Computed values

HSE06 run on IrNi3Co6Al2 in P3m1, on the lattice of IrNi3Ag6Al2 finished: density of states N(E) averaged over approximately EF ± 0.4 eV = 0.410 states/eV per atom, spin polarization around the Fermi energy = -28.84 %, largest atomic spin magnetic moment = 2.233 μB
PET-OMat-S (machine-learned potential) run on cubic intermetallic Cr2Co in Fd-3m, No. 227 finished: formation energy = 0.28 eV per atom
PET-OMAD-S (machine-learned potential) run on rhombohedral Mg3Hg4Se2Te5 in R3m, No. 160 finished: modulus of rigidity (Hill average) = 10.27 GPa, Hill Young's modulus EH = 28.35 GPa, stiffness matrix element C11 = 58.37 GPa, stiffness matrix element C12 = 33.23 GPa, stiffness matrix element C13 = 28.35 GPa, stiffness matrix element C33 = 60.05 GPa
PBEsol run on monoclinic MnBa2B2O6 in C2/m, No. 12, ferromagnetic configuration finished: largest atomic spin magnetic moment = 4.114 μB
LDA run on triclinic C10H20MgO12 in P-1, No. 2, under an applied pressure of 1.5 GPa finished: hole effective mass (harmonic mean over directions) = 4.147 m_e
r2SCAN run on Nb3Ru in Pm-3n (remark: doubtful: two programs disagree under PBEsol) finished: index of refraction at 589 nm = 4.255
PET-MAD-S 1.6 (machine-learned potential) run on monoclinic intermetallic WNi5PtCu5 in Cm, No. 8, under an applied pressure of 10 GPa finished: atomic volume = 11.2 Å³ per atom
PBEsol run on cubic magnesium stannide (remark: without LO-TO splitting) finished: ω_max(Γ) = 217 cm⁻¹ [experiment: highest zone-centre phonon = 221 cm⁻¹ (antifluorite, ceramic, 300 K, Raman spectroscopy)]
HSE06 run on rock-salt uranium monobismuthide finished: calculated band-gap energy = 0.00 eV
MVS run on hexagonal ordered TiP0.5Sb0.5 in P63/mmc, No. 194 finished: 589 nm reflectivity = 42.93 %, index of refraction at 589 nm = 2.984, k at 589 nm = 2.245, index of refraction at 193 nm = 1.903, k at 193 nm = 1.948
PBEsol run on orthorhombic intermetallic Mg5Cu3 in Cmmm, No. 65 finished: formation energy = -0.01 eV per atom
r2SCAN+D3(BJ) run on monoclinic C4H5F2NO2 in P21/c, No. 14, under an applied pressure of 1.5 GPa finished: calculated lowest direct bandgap = 6.092 eV
r2SCAN+D3(BJ) run on cubic As (arsenic) in Pm-3m, No. 221 (remark: doubtful: the k-mesh, or the interpolation on it, may be too coarse) finished: 589 nm reflectivity = 91.20 %, index of refraction at 589 nm = 1.199, k at 589 nm = 7.046, index of refraction at 193 nm = 0.700, k at 193 nm = 0.656 [experiment: As (R-3m): refractive index = 3.54 (at 589 nm)]
PBEsol run on Y2Ir2Co in Immm, at 15 GPa finished: density of states N(E) averaged over approximately EF ± 0.2 eV = 0.976 states/eV per atom, spin polarization around the Fermi energy = -44.17 %, largest atomic spin magnetic moment = 0.842 μB
r2SCAN run on Hf5Pt3 in P4/mmm finished: density ρ = 16.16 g/cm³, mean NN distance = 2.862 Å, a-axis lattice constant = 3.288 Å, lattice parameter c = 14.04 Å, average distance from the Pt site to its 8 nearest neighbors = 2.867 Å
PBEsol run on trigonal intermetallic TaWAl10 in P312, No. 149 (remark: without LO-TO splitting) finished: ω_max(Γ) = 394 cm⁻¹